PBE0 gives VCl3 (R-3, rhombohedral) a calculated band gap of 3.4 eV. Measurements on VCl3 (R-3) find a band gap of 2.08 eV (film, 1 layer, 4.3 K, scanning tunnelling spectroscopy).
LAK gives diopside (CaMgSi2O6) (C2/c) a bulk modulus of 121 GPa. Experiment gives CaMgSi2O6 (C2/c) a bulk modulus of 114 GPa (diopside, 300 K).
r2SCAN gives ThCr2Si2-type BaPd2As2 a volume of 21 Å³/atom.
BEEF-vdW predicts that alpha-CoI2 (P-3m1) has a lattice constant a of 4.096 Å and a lattice constant c of 7.008 Å. As measured, CoI2 (P-3m1) has a = 3.96 Å.